Simulation summary

- ordered PbSe0.5Te0.5 in P2/m, iodine on the selenium site (site 2 of 2), 1 of 6 replaced: LDA (remark: doubtful: the cells may differ in a second way, such as a distortion that only some of them made, so their differences needn't come from the stated change) calculated max. energy gap near EF 0.424 eV [measured: undoped PbSe0.5Te0.5 (alloy, Fm-3m): band gap 0.3 eV (300 K, optical gap)]
- TaW2 in I4/mmm, titanium on the tungsten site, 1 of 18 replaced: HISS electronic density of states near the Fermi level (within about 0.4 eV) 0.504 states/eV per atom
- CaCuSb in P63/mmc, (11-20) surface, 4.4 Å film: r²SCAN valence band maximum below the vacuum level 4.29 eV
- MoCr in Fd-3m, (111) surface, 13.8 Å film: PBEsol calculated VBM–CBM gap 0.00 eV
- MgHg3ZnTe5 in Cm, Se substituting for Te (site 3 of 5), 1 in 15: HSE06 calculated max. energy gap near EF 0.540 eV, calculated electronic gap between occupied and empty levels 0.540 eV
- β-MnO2 in P4_2/mnm: PBEsol+DMFT largest screened d-shell local moment in the paramagnetic phase 2.884 μB, highest instantaneous on-site magnetic moment of the d electrons 3.091 μB
- K2NaInP2 in C2/c: HSE06 calculated max. energy gap near EF 1.926 eV, calculated electronic gap between occupied and empty levels 1.926 eV
- La2PdIn2(0 1 0) in C2/m, film 4.0 angstroms in thickness: HSE06 calculated VBM–CBM gap 0.00 eV